{"compound": "Br4 Cs2 Hg1", "space_group": "P2_1/c", "method": "r2SCAN", "calculated E_g [eV]": 3.01}
{"compound": "Ag2 Ca3 Ge1", "space_group": "P-3m1", "method": "r2SCAN", "ratio of the second-largest to the largest principal plasma energy": 1, "planar-surface α_s [%]": 39, "visible light transmittance of a film 200 nm thick [%]": 0.00, "−ε_1/ε_2 at 555 nm": 0.45, "reflectance (555 nm) [%]": 53, "reflectance contrast between polarisations at 555 nm [points]": 6}
{"compound": "Ga1 Hf2(312)", "space_group": "I4/mcm", "method": "r2SCAN", "WF [eV]": 4.00}
{"compound": "Al1 Fe14 V1(100)", "space_group": "Cmmm", "method": "r2SCAN", "surface energy σ [J/m²]": 2.45}
{"compound": "orthorhombic CaHfO3", "space_group": "Pnma", "method": "r²SCAN+rVV10", "mean atomic volume [Å³/atom]": 12.6}
{"compound": "As7 Bi1 Ga8", "space_group": "F-43m", "method": "HSE06", "calculated E_g [eV]": 0.53}
{"compound": "Ag2CuSbSe4", "space_group": "I-42m", "method": "HSE06 with spin-orbit coupling", "E_g (HSE06+SOC) [eV]": 0.00}
{"compound": "Ge1 Te4 Zr1", "space_group": "Cmc2_1", "method": "vdW-DF3-opt2", "magnetic moment per atom [μ_B/atom]": 0.00}
{"compound": "Gd2 Ge3 Zn6", "space_group": "P-62m", "method": "r2SCAN", "magnetic moment per atom [μ_B/atom]": 0.00}
{"compound": "double perovskite Sr2CuTeO6", "lab value": "highest zone-centre phonon = 750.6 cm⁻¹ (polycrystal, 295 K, Raman)", "method": "HSE06", "frequency of the highest optical mode at Γ calculated with the HSE06 hybrid functional, neglecting LO–TO splitting [cm-1]": 761, "HSE06 integrated intensity of the strongest infrared band [km/mol per formula unit]": 1939, "volume-normalized sum of all IR mode intensities calculated with HSE06 [km/mol per Å³]": 53.05, "HSE06 IR intensity ratio I_max/ΣI [%]": 29}
{"compound": "O7 Sb3 Ta1(011)", "space_group": "P-1", "method": "r²SCAN+rVV10", "surface energy σ [J/m²]": 0.48}
{"compound": "Ba2 O16 Zr7", "space_group": "R-3", "method": "r2SCAN", "total (electronic + ionic) dielectric constant": 22.2}
{"compound": "CdAl4As4Se", "space_group": "R3m", "method": "r2SCAN", "calculated density [g/cm3]": 4.17, "E_hull (compound itself excluded from the hull) [meV/atom]": 11, "atomization energy per atom [eV/atom]": 3.59}
{"compound": "Ba2GeAs2", "space_group": "P21/c", "method": "Boltzmann equation in r²SCAN", "wave-like tunneling fraction of the lattice thermal conductivity at 300 K from the Boltzmann transport equation with r2SCAN [%]": 8.30, "ratio of maximum to minimum directional lattice thermal conductivity at 300 K from the Boltzmann transport equation with the r2SCAN functional": 1.15, "worst-direction phonon thermal conductivity k_ph at 300 K (Boltzmann transport, r2SCAN) [W/(m K)]": 1.41, "mean relative phonon linewidth at 300 K (BTE, r2SCAN) [%]": 1.44, "isotropic average of the lattice thermal conductivity at 300 K at the r2SCAN level [W/(m K)]": 1.5}
{"compound": "Ca2 O8 Sr1 V2", "space_group": "R-3", "system": "temperature: 300", "method": "HSE06", "lattice thermal conductivity along the c axis at 300 K (BTE, HSE06) [W/(m K)]": 1.93}
{"compound": "HfNbN", "space_group": "P4/nmm", "method": "r²SCAN, for the best-conducting or the mean polarisation", "remark": "above a zero of ε1 at 2.48 eV that is too damped to count", "lowest plasmon energy (best-conducting or mean polarization) [eV]": 15.47}